First-principles data

| Crystal | Space group | Case | Method | Remark | Result | experiment |
|---|---|---|---|---|---|---|
| Eu2Cu2SiGe | #187 | fixed Ca2Cu2SiGe cell | HSE06 | doubtful: it relaxed to a cell whose proportions differ from the given one's by over 8% | density of states within about 0.2 eV of the Fermi energy 0.532 states/eV per atom; spin polarization P close to the Fermi level 17.15 %; largest atomic spin magnetic moment 6.889 Bohr magnetons | - |
| Mo (molybdenum) | - | - | LDA | - | cell volume per atom 15.1 Å3/atom | volume 15.59 Å³/atom (diffraction) |
| Sn3TeS2Se3 | #156 | - | optB88-vdW | - | density of states within about 0.2 eV of the Fermi energy 0.200 states/eV per atom | - |
| Cs2HgGeSe4 | #121 | -3.6% [110] uniaxial strain | r2SCAN+rVV10+SOC | - | cell volume per atom 31.5 Å3/atom | - |
| BaAl2H2 | P-3m1 | on the lattice of BaGa2H2 | PBEsol | doubtful | intrinsic resistivity at 300 K 21.9 μΩ cm | - |
| Ru2CoAl3 | P4/mmm | - | PET-OMat-S (machine-learned potential) | - | GH 99.42 GPa; VRH Young's modulus 252.9 GPa; C11 276.2 GPa; C12 130.2 GPa; C13 138.8 GPa; C33 298.9 GPa | - |
| Sr2OI2 | #72 | - | SevenNet-l3i5+D3(BJ) (machine-learned potential) | - | cell volume per atom 31.2 Å3/atom | volume 31.09 Å³/atom (173 K, diffraction) |
| MgHg2Pb2S5 | #44 | - | PBEsol | - | ΔEf -0.46 eV atom⁻¹ | - |